Computed values

According to r2SCAN meta-GGA, cubic Ru12Mo (space group Im-3) ((001)-plane biaxial strain: +1.5%) has a density of 11.56 g/cm³, a mean distance to the nearest neighbour of 2.584 Å, a shortest distance from Mo to its first shell of neighbours of 2.638 Å, a longest distance from Mo to its first shell of neighbours of 2.694 Å and a strain normal to the (001) plane of -1.198 %.

At the HSE06 hybrid DFT level, tetragonal Tl3Co2Mn (space group P4/mmm) (remark: doubtful) shows a volume of 20.7 Å³/atom.

At the TM level, monoclinic Ta2TiWO8 (space group Cm) (at the lattice parameters of WTiV2O8) shows a density of states within about 0.4 eV of the Fermi level of 0.179 states/eV per atom.

As measured, unstrained TiSn2O4 (P42/mbc) has a band gap of 1.5 eV (powder, surface photovoltage spectroscopy). At the HSE06 hybrid DFT level, tetragonal TiSn2O4 (space group P42/mbc) (under uniaxial strain of +1.5% in the [110] direction) shows a calculated band gap of 2.00 eV.

According to r2SCAN+SOC, orthorhombic ZnPdLa (space group Pnma) has a density of states within about 0.4 eV of the Fermi level of 0.631 states/eV per atom.

At the DFT-LDA level, C15H26O3S (space group P1) (at 1.5 GPa) shows a calculated smallest direct gap of 4.275 eV.

At the DFT-LDA level, Ag4SnSb (space group P4mm) shows a density of states within about 0.2 eV of the Fermi level of 0.276 states/eV per atom.

According to PET-MAD-S 1.6 (machine-learned potential), As3N5 (space group C2/c) has a formation energy of 0.72 eV/atom.